At the PET-OMat-S (machine-learned potential) level, HfTi4N5 (I4/m) shows a volume of 10 Å³/atom. According to LDA+U, sarcopside-type Ni3P2O8 (P21/c) (at 3 GPa) has a largest spin moment on one atom of 1.728 μB. According to GGA-PBE, Al2NP (P-4m2) (+1.6% biaxial strain in the (110) plane) (remark: doubtful) has a density of states within about 0.2 eV of the Fermi level of 0.087 states/eV per atom. At the GGA-PBE level, Co4HfVSi4 (Cmmm, no. 65) shows a density of 7.392 g/cm³, a mean distance to the nearest neighbour of 2.345 Å, a lattice constant a of 5.187 Å, a lattice constant b of 9.639 Å, a lattice constant c of 5.190 Å and a mean distance from the V site to its 16 nearest neighbours of 2.932 Å. According to GGA-PBE, In2Ga3Sb5 (R3m, no. 160) ((0001) in-plane biaxial strain of +2%) has a strain normal to the (0001) plane of -1.026 %. At the GGA-PBEsol level, GaAlTe3 (Cm, no. 8) shows a formation energy of -0.2 eV/atom. According to LDA, PtNiGeSi (Pmn21, no. 31) (+3% [010] uniaxial strain, lateral dimensions fixed) has a density of states within about 0.2 eV of the Fermi level of 0.271 states/eV per atom and a uniaxial stress, positive in tension of 7.055 GPa. In the lab, unstrained CrN (phase not stated) shows an ordered moment of 2.36 μB (for Cr, 4.2 K, low-temperature distorted phase, neutron diffraction). At the LDA level, chromium mononitride (CrN) (I4/mmm, no. 139) ((001) in-plane biaxial strain of -4.5%) shows a density of states within about 0.4 eV of the Fermi level of 0.769 states/eV per atom and a largest spin moment on one atom of 2.011 μB. According to optB88-vdW, CdGe2Cl6 (P-3m1, no. 164) has an electron effective mass of 0.48 m_e. According to BLYP, Li3Ag (Fm-3m, no. 225) has a density of states within about 0.2 eV of the Fermi level of 0.373 states/eV per atom and a mean Fermi velocity of 7.589 10⁵ m/s. According to HSE, tetragonal lanthanum oxychloride has a calculated band gap of 5.8 eV. According to LAK, Zn2PbSn (Pm, no. 6) has a density of states within about 0.2 eV of the Fermi level of 0.367 states/eV per atom and a mean Fermi velocity of 11.81 10⁵ m/s. At the PBE0 level, Sc2InAlO6 (P-6m2) (on the lattice of Sc2GaAlO6) shows a calculated band gap of 5.3 eV. According to GGA-PBEsol, ScInN2 (R-3m) (remark: without LO-TO splitting) has a highest zone-center phonon of 582 cm-1. According to GGA-PBE, 2H delafossite copper(I) aluminate (+2.4% (0001) biaxial strain, out-of-plane dimension fixed) has a calculated smallest direct gap of 2.606 eV. In the lab, Ag (Fm-3m) shows a Poisson's ratio of 0.37 (polycrystal, 295 K), a longitudinal speed of sound of 3.65 km/s (isotropic), a transverse speed of sound of 1590 m/s (from measured elastic properties) and a Debye temperature of 214 K (from elastic constants, from room-temperature elastic data). At the GGA-PBE level, elemental silver (Ag) shows a Poisson's ratio (Hill average) of 0.361, a longitudinal speed of sound in a polycrystal of 3.577 km/s, a transverse speed of sound in a polycrystal of 1.666 km/s and an elastic Debye temperature of 214.0 K.